Calculated properties

## ScPb2TaO6 (space group Pmm2, orthorhombic)
DFT-PBE results
atomic volume: 14.2 Å³ per atom

## beta-Zn2V2O7
SevenNet-l3i5 (machine-learned potential) results
atomic volume: 12.7 Å³ per atom
lab value: volume 12.71 Å³/atom (diffraction)

## Fe5Pt3Ni4 (space group Pm, monoclinic)
DFT-PBEsol results
atomic volume: 12.1 Å³ per atom

## WN (space group P63/mmc, hexagonal)
PET-MAD-S 1.6 (machine-learned potential) results
atomic volume: 10.0 Å³ per atom
lab value: WN (P-6m2): volume 10.23 Å³/atom (diffraction)

## W3MoS4Se4 (space group Pmm2, orthorhombic)
GFN1-xTB (tight binding) results
remark: doubtful: it relaxed to a cell whose proportions differ from the given one's by over 8%
atomic volume: 18.0 Å³ per atom

## W3Mo2 (space group Fmmm, orthorhombic), (100)-plane biaxial strain: -3.6%
DFT-PBEsol results
atomic volume: 14.9 Å³ per atom

## BaSrZr2O6 (space group Amm2, orthorhombic), (100)-plane biaxial strain: -1.5%
MACE-MPA-0 (machine-learned potential) results
atomic volume: 14.8 Å³ per atom

## In3Na5O4 (space group Pmm2, orthorhombic)
SevenNet-l3i5 (machine-learned potential) results
atomic volume: 18.6 Å³ per atom

## BaAl2HfO6 (space group P4/mmm, tetragonal)
DFT-PBEsol results
atomic volume: 10.3 Å³ per atom

## MnCoSn2O6 (space group R3)
DFT-PBE results
remark: not the ground state
atomic volume: 11.9 Å³ per atom

## δ-MoN (space group P63mc, hexagonal), (0001)-plane biaxial strain: +0.8%
PET-OMat-S (machine-learned potential) results
atomic volume: 10.2 Å³ per atom
lab value: unstrained MoN (P63mc): volume 10.01 Å³/atom (diffraction)

## CaZrC4 (space group P2/m), P-1 order with 67% unlike pairs
PET-OMat-S (machine-learned potential) results
remark: doubtful
atomic volume: 12.9 Å³ per atom